Calculated properties

compound  symmetry  system  functional  remark  volume [Å³ per atom]  observed
Y2HfP3  I4/mmm  -  DFT-LDA  -  19.7  -
Na2ZnPbSeS3  No. 8  -  PET-OMAD-S (machine-learned potential)  -  26.2  -
SrEuCu2As2  No. 164  -  PET-OMat-S (machine-learned potential)  -  22.0  -
CaIrCu  No. 74  -  r²SCAN  -  17.0  -
TiOsAl2  No. 216  -  CAM-B3LYP  -  14.1  -
SnGeSeTe  No. 160  -  PET-OMat-S (machine-learned potential)  -  28.5  -
MgAg2Al2  No. 12  biaxially strained by +1.2% in the (001) plane  r2SCAN+SOC  -  17.5  -
ZrAgAu4  F-43m  -  vdW-DF3-opt2  -  18.7  -
BaMg2Au2  I4/mmm  -  GGA-PBEsol  -  24.5  -
PrAlO3  R-3c  -  PBEsol+U  -  10.6  volume 10.78 Å³/atom (diffraction)
Hf3VP4  No. 156  -  HISS  doubtful  17.6  -
BaMg2N2  P-3m1  at 3 GPa  GGA-PBEsol  -  15.0  -
HfTaF6  No. 225  -  GGA-PBEsol  doubtful: a missing or small moment may come from starting with too little spin, or none  17.4  -
MgCd2HgS4  No. 156  -  GGA-PBEsol  -  24.3  -
CaPdRuGe2  I-4m2  -  GGA-PBEsol  -  17.8  -
Li3HF2  P-3m1  -  PET-MAD-S 1.6 (machine-learned potential)  -  8.0  -
Hf3Nb5Ru4  No. 139  -  HISS  -  17.2  -
YSO  No. 64  -  r2SCAN+rVV10  -  16.4  -
β-Ti3Au  No. 223  -  GGA-PBEsol  -  16.0  volume 16.54 Å³/atom (diffraction)
CsOsF6  No. 166  -  HISS  -  19.5  -
Ti4ZrS5Se5  No. 156  -  rVV10  -  21.7  -
GaAlNSb  No. 26  -  r²SCAN  -  18.3  -
Ga2NAs  P3m1  -0.5% biaxial strain in the (0001) plane  HISS  -  16.2  -
AsSI  P21/m  -  rVV10  -  29.9  -